Simulation summary

In_{i}^0 in InAl3O6 in R3 (40 atoms per supercell) was studied in PBE, where its calculated widest gap near the Fermi level equals 2.454 eV and its calculated gap between filled and empty levels equals 0.000 eV.

Within PBEsol, Li_{i}^0 in double perovskite Sr2AlTaO6 (40 atoms per supercell) is found to have a calculated widest gap near the Fermi level of 3.571 eV and a calculated gap between filled and empty levels of 0.000 eV.

Within LDA, Se_{Te}^0 (next to 3 Cd and 1 Zn) in Cd5ZnSe3Te3 in Cm (36 atoms per supercell) is found to have a calculated widest gap near the Fermi level of 0.294 eV and a calculated gap between filled and empty levels of 0.294 eV.

Within HSE06, CuAlTi2O6 in R3 is found to have a calculated widest gap near the Fermi level of 2.209 eV and a calculated gap between filled and empty levels of 2.209 eV.

Within HSE06@PBE, Mg3HgSTe3 in P3m1 is found to have a calculated widest gap near the Fermi level of 1.373 eV and a calculated gap between filled and empty levels of 1.373 eV.

P_{Al}^0 (site 3 of 4) in In2Al4P3As3 in Cm (36 atoms per supercell) was studied in HSE06@PBE, where its calculated widest gap near the Fermi level equals 0.820 eV and its calculated gap between filled and empty levels equals 0.649 eV.

A two-dimensional crystal of HfSSe was studied in HSE06@PBE, where its calculated widest gap near the Fermi level equals 1.560 eV and its calculated gap between filled and empty levels equals 1.560 eV.

Ge_{Hf}^0 (4-fold site) in Hf3Ge3N8 in Imm2 (28 atoms per supercell) was studied in HSE06@PBE, where its calculated widest gap near the Fermi level equals 1.433 eV and its calculated gap between filled and empty levels equals 1.433 eV.

Within PBEsol0, GaAl4N5 in R3m is found to have a calculated widest gap near the Fermi level of 4.793 eV and a calculated gap between filled and empty levels of 4.793 eV.

Within r²SCAN, Sb_{Si} (site 1 of 2) in MgZnSi2O6 in R3 (site fraction 1/8) is found to have a calculated widest gap near the Fermi level of 3.058 eV and a calculated gap between filled and empty levels of 0.487 eV.

Within PBE0, CsSb2S4 in P-1 is found to have a calculated widest gap near the Fermi level of 3.021 eV and a calculated gap between filled and empty levels of 3.021 eV. Experiment gives it an optical gap of 2.05 eV (at an unstated temperature).

Within B3LYP, P_{Se} in β-InSe (site fraction 1/16) is found to have a calculated widest gap near the Fermi level of 0.566 eV and a calculated gap between filled and empty levels of 0.000 eV. As measured, undoped InSe (P63/mmc) has a band gap of 1.34 eV (single crystal, 17 K, optical absorption edge).